Simulation summary

* CuNi2Sn in I-4m2: BLYP volume 14 Å³/atom; vs experiment: CuNi2Sn (Fm-3m): volume = 13.05 Å³/atom (diffraction)
* InAl3Sb4 in Pmm2: HISS volume 30 Å³/atom
* GaHf2Mn3 in R-3m, (0001) in-plane biaxial strain of -0.5%: PET-OMat-S (machine-learned potential) volume 14 Å³/atom
* AlLiSe2 in I-42d: SCAN volume 23 Å³/atom
* B19 AuTi in Pmma, (100) in-plane biaxial strain of -3%: PET-OMat-S (machine-learned potential) volume 17 Å³/atom; vs experiment: unstrained AuTi (Pm-3m): volume = 17.23 Å³/atom (diffraction)
* Ag2Ga2Sr in I4/mmm: revTPSS volume 21 Å³/atom
* La2LuO6Sc in P21/c: PET-OMAD-S+D3(BJ) (machine-learned potential) volume 14 Å³/atom
* Ga2Sc3Zn in P4/mmm: r2SCAN volume 19 Å³/atom